Simulation summary

| crystal | symmetry | case | theory | remark | result | expt. |
|---|---|---|---|---|---|---|
| rock salt ErP | - | - | DFT-PBEsol | not the ground state | net spin moment 1.40 μB/atom | - |
| Mn2Nb5Ta5 | No. 25 | ordered, space group Pmm2, 41% unlike pairs | OFR2 | doubtful: it includes the strain energy of another functional's geometry | ΔEf -0.01 eV per atom | - |
| Hg2Ag4Si2SeSTe6 | No. 1 | - | MACE-MPA-0 (machine-learned potential) | - | volume 30.8 Å^3/atom | - |
| InB3N2P2 | No. 6 | - | DFT-r2SCAN | - | ΔEf -0.24 eV per atom | - |
| Pd8Te | No. 139 | ε_[110] = +2.25%, uniaxial | MACE-MPA-0 (machine-learned potential) | - | volume 16.0 Å^3/atom | - |
| Bi2Sc4La2S | No. 8 | - | DFT-r2SCAN | - | avg. NN distance at the Bi site (8 neighbors) 3.155 Å | - |
| Pd4MgO8 | No. 166 | under +3.6% shear between [11-20] and [1-100] | HSE03+SOC | doubtful | theoretical lowest direct bandgap 0.926 eV | - |
| AuMgP | No. 194 | pressure: 4 GPa | DFT-r2SCAN | - | density of states within about 0.2 eV of the Fermi energy 0.144 states/eV per atom | - |
| MnGeTe3 | No. 148 | non-spin-polarized | N12 | - | density of states within about 0.4 eV of the Fermi energy 1.277 states/eV per atom | - |
| CaSiCl6 | No. 225 | - | DFT-PBEsol | - | theoretical lowest direct bandgap 2.353 eV | - |
| Sc2MgSe4 | No. 111 | - | MS-B86bl | - | theoretical lowest direct bandgap 2.611 eV | Sc2MgSe4 (Fd-3m): optical gap 2.3 eV (a weak edge, below a stronger one near 2.8 eV, at 295 K, from a Tauc plot of absorption, on a powder) |
| InCuSbTe4 | No. 74 | - | DFT-r2SCAN | - | ΔEf -0.16 eV per atom | - |
| AuPTe | No. 8 | - | DFT-PBEsol | - | mean magnitude of the group velocity on the Fermi surface 6.701 10⁵ m/s | - |
| Sc4PAsBi2 | No. 65 | ordered, space group P2/m, 62% unlike pairs | PET-MAD-S 1.6 (machine-learned potential) | - | configurational energy relative to the ordered P2/m structure containing 46% unlike pairs 130.2 meV atom⁻¹ | - |
| SnSmO | No. 129 | fixed LuSnO cell | MACE-MPA-0 (machine-learned potential) | - | K0 105 GPa | - |
| Cd2SnGeAs4 | I-42m | - | SevenNet-l3i5 (machine-learned potential) | - | shear modulus (VRH average) 17.44 GPa; Young's modulus (Voigt–Reuss–Hill average) 46.83 GPa; elastic constant C11 64.42 GPa; elastic constant C12 40.36 GPa; elastic constant C13 41.35 GPa; elastic constant C33 71.61 GPa | - |
| IrRu2O6 | No. 164 | - | DFT-PBEsol | - | frequency of the lowest Γ-point optical mode (negative values denote imaginary frequencies) 158.1 cm-1 | - |
| C22H25Br2NO2S2Pb | P-1 | - | optB88-vdW | doubtful: it includes the strain energy of another functional's geometry | ΔEf -0.08 eV per atom | - |
| NiMn2O8 | No. 147 | ++− spin pattern | rev-vdW-DF2 | - | net spin moment 0.06 μB/atom | - |
| HoFe3Cu2 | P6/mmm | - | PBEsol+DMFT | - | largest lasting magnetic moment of any d shell in the paramagnetic regime 1.492 μB; max. d-shell μ_inst 2.229 μB; quasiparticle mass renormalisation 3.167 | - |
| GaCuMg6 | No. 38 | - | revTPSS | doubtful: the k-mesh, or the interpolation on it, may be too coarse | density of states within about 0.2 eV of the Fermi energy 0.289 states/eV per atom | - |
| Al8PAs3Sb4 | No. 5 | ε_[010] = +1.5%, uniaxial | DFT-PBEsol | - | theoretical energy band gap 1.11 eV | - |
| AlTa5 | No. 12 | pressure: 6 GPa | r2SCAN+SOC | - | density of states within about 0.2 eV of the Fermi energy 0.758 states/eV per atom | - |
| Si2HCl5 | No. 14 | - | PET-OMAD-S+D3(BJ) (machine-learned potential) | - | frequency of the lowest Γ-point optical mode (negative values denote imaginary frequencies) 20.40 cm-1 | - |